formula & space group & case & theory & remark & result & experiment \\
\hline
orthorhombic Ga2NSb & Pmc21 & +1.2% uniaxial deformation along [100] & r2SCAN & - & density of states N(E) averaged over approximately EF ± 0.2 eV 0.160 states/eV per atom; elastic strain energy 0.820 meV/atom; σ_uniaxial (tensile > 0) 1.162 GPa & - \\
tetragonal Ti5Ru & P4/mmm & - & HSE06 & - & density of states N(E) averaged over approximately EF ± 0.2 eV 0.814 states/eV per atom; shear modulus (VRH average) 76.09 GPa; Young's modulus (Voigt–Reuss–Hill average) 194.0 GPa; elastic constant C11 295.6 GPa; elastic constant C12 62.26 GPa; elastic constant C13 101.7 GPa & - \\
orthorhombic Cu3Al5 & Amm2 & - & LDA & - & density of states N(E) averaged over approximately EF ± 0.2 eV 0.333 states/eV per atom & - \\
tetragonal Mg2LaCu2 & I4/mmm & with the lattice vectors of Mg2LaPt2 & HSE06 & - & density of states N(E) averaged over approximately EF ± 0.2 eV 0.581 states/eV per atom & - \\
tetragonal CaAu4Ag2 & I4/mmm & - & PBEsol & - & density of states N(E) averaged over approximately EF ± 0.2 eV 0.322 states/eV per atom; shear modulus (VRH average) 27.42 GPa; Young's modulus (Voigt–Reuss–Hill average) 76.09 GPa; elastic constant C11 147.3 GPa; elastic constant C12 101.0 GPa; elastic constant C13 81.46 GPa & - \\
L10 NiPt & P4/mmm & - & rSCAN & - & density of states N(E) averaged over approximately EF ± 0.2 eV 1.119 states/eV per atom; average electron speed at the Fermi level 3.960 10⁵ m/s; electron spin polarization in an energy window around EF -65.84 %; largest atomic spin magnetic moment 0.905 μB & Ni0.5Pt0.5 (alloy, Fm-3m): ordered moment 0.28 μB (for Ni, magnetic diffuse neutron scattering) \\
BaSi & Cmcm & - & LDA & - & density of states N(E) averaged over approximately EF ± 0.2 eV 0.353 states/eV per atom & - \\
monoclinic PbHg4S3Se2 & C2/m & - & r2SCAN & - & density of states N(E) averaged over approximately EF ± 0.2 eV 0.099 states/eV per atom & - \\
cubic Hf2NbPt & Fm-3m & - & WC & - & density of states N(E) averaged over approximately EF ± 0.2 eV 1.038 states/eV per atom; average electron speed at the Fermi level 2.870 10⁵ m/s & - \\
tetragonal Hf2VRu & P4/mmm & - & HSE06 & not the ground state & density of states N(E) averaged over approximately EF ± 0.2 eV 0.316 states/eV per atom; electron spin polarization in an energy window around EF -67.09 %; largest atomic spin magnetic moment 2.401 μB & - \\
cubic ZrCu2Cd & Fm-3m & with the lattice vectors of ZrCu2Ga & WC & - & density of states N(E) averaged over approximately EF ± 0.2 eV 0.331 states/eV per atom; average electron speed at the Fermi level 5.706 10⁵ m/s & - \\
orthorhombic TaNbGe & Fmmm & uniaxially strained by +2% along [001], zero transverse strain & r²SCAN+D3(BJ)+SOC & - & density of states N(E) averaged over approximately EF ± 0.2 eV 0.583 states/eV per atom; elastic strain energy 7.284 meV/atom; σ_uniaxial (tensile > 0) 6.779 GPa & - \\